formula & space group & case & functional & remark & result & experiment \\
\hline
Ga2BP3 & P3m1 & - & PBEsol & - & elastic constant C13 48.34 GPa; elastic constant C33 239.9 GPa; elastic constant C44 59.77 GPa; Poisson's ratio (Hill average) 0.232; Vickers hardness (empirical estimate) 9.885 GPa; longitudinal speed of sound in a polycrystal 6.917 km/s & - \\
rhombohedral SnHfGe₂ & R3m & - & PET-OMat-S (machine-learned potential) & - & energy of formation 0.25 eV/atom & - \\
tetragonal B₂AsSb & P4̄m2 & +1% (001) biaxial strain & LDA & - & volume 15.7 Å³/atom & - \\
monoclinic ScGa₃O₆ & Cm & - & MACE-MPA-0+D3(BJ) (machine-learned potential) & - & energy of formation -2.50 eV/atom & - \\
cubic Co₂FeTl & Fm3̄m & - & PBEsol & - & density 11.87 g/cm³; mean distance to the nearest neighbour 2.580 Å; lattice constant a 5.958 Å; mean distance from the Tl site to its 8 nearest neighbours 2.580 Å & - \\
rhombohedral Sc₂GaAlS₆ & R3 & uniaxially strained by +2% along [0001], zero transverse strain & PBEsol & - & mean distance to the nearest neighbour 2.417 Å; shortest distance from Ga to its first shell of neighbours 2.387 Å; longest distance from Ga to its first shell of neighbours 2.669 Å & - \\
orthorhombic Cu₄In₃Sn & Pmm2 & +2.4% [001] uniaxial strain & r2SCAN & - & longest distance from Sn to its first shell of neighbours 2.821 Å; mean transverse strain -0.785 % & - \\
Ti5Si3C & P63/mcm & - & PBEsol & - & density of states within about 0.4 eV of the Fermi level 0.572 states/eV per atom & - \\
TiSiO4 & P2 & -1.5% biaxial strain in the (001) plane & r2SCAN & doubtful & mean electron mass 5.73 m_e & - \\
orthorhombic W₂MoO₉ & Cmmm & +2.4% [010] uniaxial strain & PBEsol & doubtful: the gap is so narrow that the bands may be inverted & hole mass (harmonic mean over directions) 1.863 m_e & - \\
tetragonal BaCaZr₂O₆ & P4/mmm & - & HSE06@PBE & - & calculated smallest direct gap 5.471 eV & - \\
ScGaO3 & I4/mcm & - & PBEsol & - & volume 10.3 Å³/atom & - \\
monoclinic SnGeSeTe & Pm & pressurized to 1 GPa & HSE06@PBE & - & calculated smallest direct gap 0.900 eV & - \\
h-MgO & P63/mmc & - & LDA & - & volume 10.9 Å³/atom & MgO (Fm-3m): volume 9.33 Å³/atom (298 K, diffraction) \\
ZrTi3O8 & P2/m & -2% biaxial strain in the (010) plane & HSE06 & - & calculated smallest direct gap 3.668 eV & - \\
trigonal HfNbSi₂C₄ & P3m1 & +0.75% [0001] uniaxial strain & PBEsol & - & lattice constant a 3.260 Å; lattice constant c 21.94 Å; density 6.176 g/cm³; mean distance to the nearest neighbour 1.957 Å; shortest distance from Hf to its first shell of neighbours 2.073 Å; longest distance from Hf to its first shell of neighbours 2.284 Å & - \\
cubic titanium & Im3̄m & - & PBEsol & - & density of states within about 0.2 eV of the Fermi level 2.159 states/eV per atom; mean Fermi velocity 3.111 10⁵ m/s & - \\
cubic KBaZrNbO₆ & F4̄3m & +0.8% (001) biaxial strain & PBEsol & - & calculated band gap 2.25 eV & - \\
trigonal Ti₄V₂CN & P3̄m1 & - & PET-OMat-S (machine-learned potential) & - & bulk modulus 148 GPa & - \\
rhombohedral Li₂TaNbO₆ & R3̄ & - & r2SCAN & - & calculated smallest direct gap 3.381 eV & - \\
monoclinic ZrTiCl₈ & P2 & - & r2SCAN+D3(BJ) & - & calculated band gap 2.75 eV & - \\
2H-niobium diselenide & P6₃/mmc & -1% (0001) biaxial strain & r2SCAN+D3(BJ) & - & lattice constant a 3.425 Å; lattice constant c 12.63 Å; density 6.490 g/cm³; mean distance to the nearest neighbour 2.589 Å; shortest distance from Se to its first shell of neighbours 2.589 Å; longest distance from Se to its first shell of neighbours 2.589 Å & unstrained NbSe2 (2H, P63/mmc): a = 3.446, c = 12.55 Å, density 6.3 g/cm³ \\
trigonal ZnCd₅Te₆ & P31m & - & PET-MAD-S 1.6 (machine-learned potential) & - & volume 34.0 Å³/atom & - \\
PbSiBi2 & P3m1 & - & r2SCAN & doubtful: it includes the strain energy of another functional's geometry & energy of formation 0.39 eV/atom & - \\